Calculated properties

| Formula | Symmetry | System | Method | Remark | Mean atomic volume [Å³/atom] | observed |
|---|---|---|---|---|---|---|
| ordered W0.5Mo0.5N | P6_3/mmc | (0001) in-plane biaxial strain of +0.8% | DFT-PBEsol | - | 10 | - |
| ordered Ge0.875Si0.125 | Amm2 | - | GFN1-xTB (tight binding) | - | 24 | - |
| tetragonal perovskite barium titanate | - | (001) in-plane biaxial strain of -3.6% | DFT-PBE | - | 14 | unstrained BaTiO3 (P4mm): volume = 12.85 Å³/atom (diffraction) |
| Zn5MgSe3Te3 | P3m1 | - | PET-OMAD-S+D3(BJ) (machine-learned potential) | - | 25 | - |
| CdPbSSe | R3m | ε_[0001] = +2%, uniaxial | revTPSS | - | 25 | - |
| ordered Sc0.8In0.2N | R-3m | - | PET-OMat-S (machine-learned potential) | - | 12 | - |
| silver chromium disulfide | R3m | (0001) in-plane biaxial strain of -1% | PET-OMat-S (machine-learned potential) | - | 18 | unstrained AgCrS2 (R3m): volume = 17.93 Å³/atom (4 K, diffraction) |
| VTi2HfN4 | P2/m | - | AM05 | doubtful | 10 | - |
| Sn4S4SeTe3 | Pm | - | PBE+D3(BJ) | - | 27 | - |
| NiScLuO4 | I4mm | - | MACE-MPA-0 (machine-learned potential) | - | 11 | - |
| CoCr3Na4O8 | P2/m | - | PBE+U | - | 10 | - |
| Sr2N | R-3m | +0.5% uniaxial strain along [0001] | PET-OMAD-S (machine-learned potential) | - | 31 | - |